HSE06 gives Rb₂InBiCl₆ (Fm3̄m) a formation energy per atom of -1.41 eV/atom. MS-B86bl gives CaRh₂Sn₇ (I4/mmm) (remark: doubtful: it includes the strain energy of another functional's geometry) a formation energy per atom of -0.43 eV/atom. PBEsol gives Pb₃MnBi₂O₉ (P3̄m1) (in the Ba₃MnBi₂O₉ lattice) a density of states within about 0.4 eV of the Fermi energy of 0.122 states/eV per atom, a spin polarization near the Fermi level of 23.35 % and a highest spin magnetic moment among all atomic sites of 2.653 μB. PBEsol predicts that Ge₅S₆ (C2/m) has an average distance from the Ge site to its 6 nearest neighbors of 2.591 Å. revTPSS gives WRu₂Pt (Amm2) (-1% biaxial strain parallel to (001)) a density of states within about 0.2 eV of the Fermi energy of 0.735 states/eV per atom, a strain energy per atom of 4.620 meV per atom and a mean biaxial stress (tension positive) of -5.293 GPa. r²SCAN gives CO2 (P42/mnm) (at 2 GPa) (remark: doubtful) a reciprocal of the direction-averaged inverse hole effective mass of 2.593 m0. r²SCAN gives Zr4C2AsSe (P-6m2) a computed bandgap energy of 0.00 eV. ωB97X predicts that NaBiSTe (R3m) has a computed bandgap energy of 6.27 eV. PET-OMat-S (machine-learned potential) gives MoCo₃Si₅ (P3m1) (in the MoPt₃Si₅ lattice) an elastic stiffness constant C11 of 153.6 GPa, an elastic stiffness constant C12 of 30.00 GPa, an elastic stiffness constant C13 of 13.74 GPa, an elastic stiffness constant C33 of 105.5 GPa and an elastic stiffness constant C44 of -27.01 GPa. non-SCC DFTB (tight binding) gives SiO₂ (P2₁/c) (-2.25% biaxial strain parallel to (100)) a volume of 14.7 Å³ per atom. Experiment gives unstrained SiO2 (P3221) a volume of 12.55 Å³/atom (diffraction). r²SCAN gives Ir₈Li₃ZnGe₄ (I4/mmm) (in the Co₈Li₃ZnGe₄ lattice) a bulk elastic modulus of 443 GPa. MVS gives YNb₂Al₄ (I4/mmm) a density of states within about 0.2 eV of the Fermi energy of 0.406 states/eV per atom. MACE-MPA-0 (machine-learned potential) predicts that LaBiGeN2O2 (P3m1) has a polycrystalline shear modulus in the Voigt-Reuss-Hill approximation of 21.89 GPa, a Hill-averaged Young's modulus of 61.04 GPa, an elastic stiffness constant C11 of 124.5 GPa, an elastic stiffness constant C12 of 67.96 GPa, an elastic stiffness constant C13 of 72.97 GPa and an elastic stiffness constant C33 of 218.4 GPa. vdW-DF2 predicts that V₄NO (I4₁md) has a volume of 11.5 Å³ per atom. rSCAN gives TiIrSi (Pnma) (at 5 GPa) a density of states within about 0.4 eV of the Fermi energy of 0.588 states/eV per atom. HSE06+D3 gives WMo₂S₂Se₄ (Cm) (-1.2% biaxial strain parallel to (001)) an a-axis length of 15.75 Å, a b lattice parameter of 3.187 Å, a c of 7.492 Å, a crystal density of 7.299 g/cm³, a mean nearest-neighbour (NN) spacing of 2.446 Å and a shortest Se–X distance (X in the first shell) of 2.493 Å. PET-OMat-S (machine-learned potential) gives Zr₂CrTi₂Mn (Cmcm) a bulk elastic modulus of 117 GPa. PBEsol predicts that AlGaTa2O8 (Cm) has a volume of 12.1 Å³ per atom. PET-OMat-S (machine-learned potential) predicts that TaTiVMo₅ (I4mm) has a bulk elastic modulus of 213 GPa. r²SCAN predicts that Hg₂Cd₃Te₅ (R3m) has a formation energy per atom of -0.41 eV/atom. r²SCAN predicts that LiO₂Cl (Cmcm) (remark: doubtful) has a reciprocal of the direction-averaged inverse hole effective mass of 4.166 m0. HSE06 gives Pb2SnSTe2 (I4/mmm) (at 1.5 GPa) a volume of 30.6 Å³ per atom. r²SCAN predicts that AlPb₂TaO₆ (Fm3̄m) has a lowest optical-branch frequency at the BZ center (negative for an imaginary mode) of 13.47 cm⁻¹. HSE06 predicts that SrAg₂Te₂ (P3̄m1) has a computed minimum direct band gap of 1.716 eV. r²SCAN predicts that Fe₃Co (Immm) has a formation energy per atom of -0.13 eV/atom. BEEF-vdW gives NbAg3Zn2 (P4/mmm) a volume of 17.1 Å³ per atom. HSE12s gives MnBPb (P2₁/m) (up-up-down-down magnetic structure) a density of states within about 0.4 eV of the Fermi energy of 0.382 states/eV per atom and a highest spin magnetic moment among all atomic sites of 3.651 μB. mTASK gives AlGaS₂Se (Cmc2₁) ((010) biaxial strain, ε∥ = +1.6%, ε⊥ = 0) a reciprocal of the direction-averaged inverse hole effective mass of 1.001 m0. PBEsol gives Mn5MoSi2 (P-4m2) a volume of 11.4 Å³ per atom. DD-PBE0 predicts that YIn₃AlN₅ (Imm2) has a computed minimum direct band gap of 1.395 eV. PBEsol gives Al₄SiO₈ (C2/m) a volume of 9.6 Å³ per atom. r²SCAN gives TaNbCr₄Mo₂ (P4̄m2) a volume of 14.0 Å³ per atom.